Calculated properties

- PtPd₂Ni (Pmm2): DFT (LDA) magnetization M 0.30 μ_B/atom
- LaCrGe3 (P63/mmc), spins ferromagnetic: DFT (LDA) magnetization M 0.25 μ_B/atom [lab value: LaCrGe3 (hexagonal, P63/mmc): saturation moment per atom = 0.25 μB]
- half-Heusler NiMnSb (F-43m), +1.2% uniaxial strain along [001]: DFT-PBEsol magnetization M 1.33 μ_B/atom [lab value: unstrained NiMnSb (half-Heusler, F-43m): saturation moment per atom = 1.3 μB (approximate value)]
- MnCoPdNi (Pmmm): DFT-PBEsol magnetization M 1.38 μ_B/atom